First-principles data

At the mBEEF level, K2PI5 in I4mm shows a formation energy per atom of -0.90 eV per atom.
According to PET-MAD-S 1.6+D3(BJ) (machine-learned potential), CsZnAs in C2/m has a formation energy per atom of -0.54 eV per atom.
At the PET-MAD-S 1.6 (machine-learned potential) level, ZrTi2AlB in P4/mmm shows a formation energy per atom of -0.39 eV per atom.
According to MACE-MPA-0 (machine-learned potential), Hf3ScAg4 in I4mm has a formation energy per atom of -0.14 eV per atom.
At the vdW-DF3-opt2 level, Sc2AlGaN4 in C2/m shows a formation energy per atom of -1.42 eV per atom.
At the PET-OMat-S (machine-learned potential) level, RuPt3Ni2 in P3m1 shows a formation energy per atom of 0.07 eV per atom.
According to HSE06 hybrid DFT, Hf2Nb5 in R-3m has a formation energy per atom of 0.12 eV per atom.
According to r2SCAN meta-GGA, CsRbLi4Sb2 in Pmm2 has a formation energy per atom of -0.70 eV per atom.
According to SCAN, Au5InGe in P4/mmm (remark: doubtful: it includes the strain energy of another functional's geometry) has a formation energy per atom of -0.07 eV per atom.
At the DFT (PBEsol) level, KCaI2Br in P1 shows a formation energy per atom of -1.84 eV per atom.
According to optB86b-vdW, YPd4Ag in F-43m has a formation energy per atom of -0.55 eV per atom.
At the DFT-LDA level, Al7P4Sb3 in R3m (remark: doubtful: it includes the strain energy of another functional's geometry) shows a formation energy per atom of -0.33 eV per atom.
At the r2SCAN-L level, Lu2ZnSb in Amm2 shows a formation energy per atom of -0.65 eV per atom.
According to DFT (PBEsol), SrPbO2 in Pmc21 (remark: doubtful: it includes the strain energy of another functional's geometry) has a formation energy per atom of -1.94 eV per atom.
According to DFT (PBEsol), Y3Rh2In in P4/mmm has a formation energy per atom of -0.72 eV per atom.
According to DFT (PBEsol), InPtPd2 in P4/mmm has a formation energy per atom of -0.42 eV per atom.
According to PET-MAD-S 1.6 (machine-learned potential), CsAgH2I4 in I422 has a formation energy per atom of -0.49 eV per atom.
According to PET-OMAD-S (machine-learned potential), In3GaP3Bi in Pmm2 has a formation energy per atom of -0.12 eV per atom.
According to DFT (PBEsol), Ga3B4P7 in I-4m2 has a formation energy per atom of -0.22 eV per atom.
According to HSE06 hybrid DFT, ordered Al0.25Ga0.75Y in P4/mmm (remark: doubtful: it includes the strain energy of another functional's geometry) has a formation energy per atom of -0.61 eV per atom.
According to TM, InSiCN in P3m1 has a formation energy per atom of -0.12 eV per atom.
According to r2SCAN meta-GGA, W2Ni in I4/mcm has a formation energy per atom of 0.12 eV per atom.
At the DFT-LDA level, Ge5Se4Te in I4/mmm (remark: doubtful: it includes the strain energy of another functional's geometry) shows a formation energy per atom of -0.19 eV per atom.
At the PET-MAD-S 1.6+D3(BJ) (machine-learned potential) level, CdMgSeTe in I212121 shows a formation energy per atom of -0.94 eV per atom.
At the r2SCAN meta-GGA level, CsKAgSb in Ama2 shows a formation energy per atom of -0.48 eV per atom.
When CsBr3 (Pnma) is measured, the formation enthalpy is -432.6 kJ/mol, or -1.121 eV/atom (298.15 K, National Bureau of Standards evaluation of measurements). According to AM05, cesium tribromide in R-3m (remark: doubtful: it includes the strain energy of another functional's geometry) has a formation energy per atom of -1.01 eV per atom.
According to r2SCAN meta-GGA, LaTiSi in P4/nmm has a formation energy per atom of -0.62 eV per atom.
At the r2SCAN+SOC level, CrB-type YGe in Cmcm (remark: doubtful: it includes the strain energy of another functional's geometry) shows a formation energy per atom of -0.99 eV per atom.
At the rev-vdW-DF2 level, Mg2HgZnS4 in P3m1 (remark: doubtful: it includes the strain energy of another functional's geometry) shows a formation energy per atom of -1.02 eV per atom.
At the r2SCAN+D3(BJ)-ATM+SOC level, ordered CaTe0.25Se0.75 in R-3m shows a formation energy per atom of -2.24 eV per atom.
According to BEEF-vdW, Ta2Hf3VC3 in P3m1 has a formation energy per atom of -0.55 eV per atom.
At the DFT (PBEsol) level, Gd3YIr6Ga2 in R3m shows a formation energy per atom of -0.81 eV per atom.